DFT results

Calculations on GaAlInBP$_4$ in Pm, monoclinic with DFT (r2SCAN) yield a ΔH$_{mix}$ relative to GaAl$_2$BP$_4$ (Amm2) and GaIn$_2$BP$_4$ (Amm2) of 13.58 meV/atom.
Calculations on Zn$_3$ScS$_4$ in Cmmm, orthorhombic with hybrid DFT (HSE06) yield a formation energy from the elements of -0.98 eV/atom.
Calculations on Rb$_2$HfBrI$_5$ in I4mm, tetragonal (in the Cs$_2$HfBrI$_5$ lattice) with DFT (r2SCAN) yield an average nearest-neighbor distance ⟨d$_{NN}$⟩ of 3.079 Å and a ⟨d⟩ from the Rb site to its 12 NNs of 4.139 Å.
With r²SCAN+rVV10, we obtain for NbCu4 in I4/m an electronic density of states near the Fermi level (within about 0.2 eV) of 0.604 states/eV per atom.
Calculations on NiCo3Si4 in R3 with DFT (r2SCAN) yield an average volume per atom of 10.6 Å3/atom.
With hybrid DFT (HSE06), we obtain for SnHfSi$_2$O$_7$ in C2, monoclinic a computed E$_g$ (direct) of 4.178 eV.
With DFT-PBEsol, we obtain for wolframite-type ScNbO$_4$ in P2/c, monoclinic a bulk modulus B of 174 GPa.
With HISS, we obtain for Cu2AlBS4 in I-4 a softest optical mode frequency at q = 0 (negative if unstable) of 90.89 1/cm.
With PET-MAD-S 1.6 (machine-learned potential), we obtain for Ba$_2$Ag$_2$SeTeF$_2$ in P4mm, tetragonal (+3% equibiaxial strain in (100)) an E$_{strain}$ of 11.59 meV/atom and a mean in-plane stress (negative in compression) of 2.503 GPa.
Calculations on Hf$_4$InGeN$_2$ in P$\bar{6}$m2, hexagonal with DFT (r2SCAN) yield a crystallographic density D$_x$ of 12.09 g/cm3, an average nearest-neighbor distance ⟨d$_{NN}$⟩ of 2.420 Å, a unit-cell edge length a of 3.235 Å, a length of lattice vector c of 14.08 Å and a ⟨d⟩ from the Ge site to its 12 NNs of 3.022 Å.
With DFT-PBEsol, we obtain for α′-Ga$_2$S$_3$ in Cc, monoclinic a bulk modulus B of 36 GPa. Experiment gives Ga2S3 (Cc) a bulk modulus of 49 GPa (powder, high-pressure X-ray diffraction data of Lai et al.).
With PET-OMat-S (machine-learned potential), we obtain for La2CdCu in P4/mmm a second-order elastic constant C$_{44}$ of 22.68 GPa, a Poisson's ratio (Voigt–Reuss–Hill average) of 0.319, a polycrystalline longitudinal sound velocity of 3.207 km s⁻¹, a polycrystalline shear wave velocity of 1.652 km s⁻¹ and a θ$_D$^el of 182.7 K.
With DFT-PBEsol, we obtain for MoP in P$\bar{6}$m2, hexagonal (+0.5% equibiaxial strain in (0001)) an electronic density of states near the Fermi level (within about 0.2 eV) of 0.400 states/eV per atom, a mean Fermi speed of 6.112 10⁵ m/s, a polarization-averaged intraband plasma energy of 5.497 eV, an intraband plasma energy for polarisation parallel to the basal plane of 5.220 eV, an intraband plasma energy for polarisation parallel to the c axis of 6.011 eV and a mean ρ$_0$ × λ over crystal directions of 11.06 10⁻¹⁶ Ω m².
Calculations on SrAu$_4$In in F$\bar{4}$3m, cubic with PET-OMat-S (machine-learned potential) yield a polycrystalline longitudinal sound velocity of 2.805 km s⁻¹, a polycrystalline shear wave velocity of 1.080 km s⁻¹ and a θ$_D$^el of 130.2 K.
Calculations on HgRhF$_6$ in R$\bar{3}$, rhombohedral with vdW-DF-cx (remark: doubtful: it includes the strain energy of another functional's geometry) yield a formation energy from the elements of -1.64 eV/atom.
With r²SCAN-L, we obtain for ScNiRh$_2$B$_2$ in Cccm, orthorhombic an electronic density of states near the Fermi level (within about 0.4 eV) of 0.423 states/eV per atom.
Calculations on ordered SnSe$_{0.75}$S$_{0.25}$ in Cm, monoclinic with BEEF-vdW yield a formation energy from the elements of -0.40 eV/atom.
Calculations on HfZrSnSe6 in P312 with HSE06+D3(BJ) yield an average electron effective mass of 0.35 mₑ.
With DFT (r2SCAN), we obtain for SrTi$_2$Pt$_2$ in I4/mmm, tetragonal a crystallographic density D$_x$ of 9.104 g/cm3, an average nearest-neighbor distance ⟨d$_{NN}$⟩ of 2.738 Å, a unit-cell edge length a of 4.432 Å, a length of lattice vector c of 10.65 Å and a ⟨d⟩ from the Ti site to its 4 NNs of 2.568 Å.
With PET-OMat-S (machine-learned potential), we obtain for PbGeSi$_3$ in R3m, rhombohedral (in the SnGeSi$_3$ lattice) (remark: without LO-TO splitting) a maximum zone-center phonon frequency (no LO-TO splitting) of 470 1/cm.
With BEEF-vdW, we obtain for ordered Rb$_{0.5}$Na$_{0.5}$Mg$_{0.25}$Zn$_{0.75}$As in Fmm2, orthorhombic (at p = 3 GPa) a computed E$_g$ (direct) of 0.475 eV.
Calculations on Pb$_3$ZnSTe$_3$ in R3m, rhombohedral with DFT (r2SCAN) yield a formation energy from the elements of -0.45 eV/atom.
With DFT-PBEsol, we obtain for Ta$_5$VC$_3$ in P3m1, trigonal a formation energy from the elements of -0.62 eV/atom.
With DFT (r2SCAN), we obtain for BaCuSnGe2 in I4mm a formation energy from the elements of -0.37 eV/atom.
Calculations on ordered Cd$_{0.375}$Zn$_{0.625}$S$_{0.625}$Se$_{0.375}$ in P3m1, trigonal with DFT-PBEsol yield a second-order elastic constant C$_{13}$ of 43.23 GPa, a second-order elastic constant C$_{33}$ of 119.1 GPa, a second-order elastic constant C$_{44}$ of 20.64 GPa, a Poisson's ratio (Voigt–Reuss–Hill average) of 0.335, a polycrystalline longitudinal sound velocity of 4.466 km s⁻¹ and a polycrystalline shear wave velocity of 2.225 km s⁻¹.
With DFT (r2SCAN), we obtain for CoPt$_8$ in I4/mmm, tetragonal a net magnetic moment μ of 0.46 μ_B/atom.
With SevenNet-0 (machine-learned potential), we obtain for ZnGaAlS$_2$O$_2$ in C2, monoclinic a Voigt–Reuss–Hill shear modulus of 28.17 GPa, a Hill-averaged Young's modulus of 72.05 GPa, a highest phonon frequency at q = 0 for the cell used in the calculation of 652.4 1/cm, a ΔH$_{mix}$ relative to ZnGaAlS$_4$ (I$\bar{4}$) and ZnGaAlO$_4$ (I$\bar{4}$) of 96.10 meV/atom, a Poisson's ratio (Voigt–Reuss–Hill average) of 0.279 and a polycrystalline longitudinal sound velocity of 5.067 km s⁻¹.
With HISS+SOC, we obtain for SnHf$_3$CGe$_3$ in P3m1, trigonal (in the SnPb$_3$CGe$_3$ lattice) a computed E$_{gap}$ of 0.00 eV.
Calculations on Au$_2$Ca$_2$BiSb in P$\bar{4}$m2, tetragonal with hybrid DFT (HSE06) yield an average volume per atom of 26.7 Å3/atom.
Calculations on MgZrZn in P4/nmm with DFT-PBEsol yield an electronic density of states near the Fermi level (within about 0.4 eV) of 0.560 states/eV per atom.
Calculations on TiPtHg in P4/nmm (+3.6% shear strain between [100] and [001]) with hybrid DFT (HSE06) (remark: without LO-TO splitting) yield a maximum zone-center phonon frequency (no LO-TO splitting) of 267 1/cm.
Calculations on Zr$_2$CoSi$_2$ in C2/m, monoclinic (under uniaxial strain of +1.6% in the [010] direction) with DFT-PBEsol yield a softest optical mode frequency at q = 0 (negative if unstable) of 120.6 1/cm.